BaCuF₄ (space group Cmc2₁) by DFT (PBE) -> volume 15.2 Å³ per atom [measured: volume 14.46 Å³/atom (diffraction)]
cubic PTO (space group Pm3̄m) by DFT (PBE) -> volume 12.6 Å³ per atom [measured: PbTiO3 (P4mm): volume 12.68 Å³/atom (298 K, diffraction)]
CaMgMn2Bi4 (space group Pmm2) by DFT-LDA -> volume 24.8 Å³ per atom
Cu2Bi (space group P63/mmc), at 6 GPa by PET-OMat-S (machine-learned potential) -> volume 17.0 Å³ per atom
Ga₂Al₄As₃Sb₃ (space group Cm), (100) biaxial strain, ε = -1.5% by PET-OMAD-S (machine-learned potential) -> volume 25.3 Å³ per atom
Ba3B2As4 (space group P212121), -2% biaxial strain in the (010) plane by SevenNet-l3i5+D3(BJ) (machine-learned potential) -> volume 29.9 Å³ per atom
In₂Sc₃N₅ (space group R3̄m) by CHGNet 0.3.0 (machine-learned potential) -> volume 12.1 Å³ per atom
HfZrGeSiO₈ (space group I4̄) by PET-MAD-S 1.6+D3(BJ) (machine-learned potential) -> volume 10.0 Å³ per atom
Li₂OsFeN₆ (space group R3̄) by DFT (PBE) -> volume 9.6 Å³ per atom
Cr (chromium metal) (space group Im3̄m) by DFT-LDA -> volume 10.8 Å³ per atom [measured: volume 11.99 Å³/atom (diffraction)]
Sc₆NiTe₂ (space group P6̄2m) by DFT-LDA -> volume 20.2 Å³ per atom
Ba₂BiTaO₆ (space group Amm2) by DFT (PBEsol) -> volume 16.7 Å³ per atom
AuLaSSe (space group Amm2), external pressure of 1 GPa by DFT (PBEsol) -> volume 22.3 Å³ per atom
In₂Al₃P₄As (space group R3m) by DFT (PBEsol) -> volume 22.8 Å³ per atom
InGaN₂ (space group P3m1), (112̄0) biaxial strain, ε = +3% by GFN1-xTB (tight binding) -> volume 15.5 Å³ per atom
MgScAlO₄ (space group Aem2), external pressure of 6 GPa by PET-OMat-S (machine-learned potential) -> volume 10.9 Å³ per atom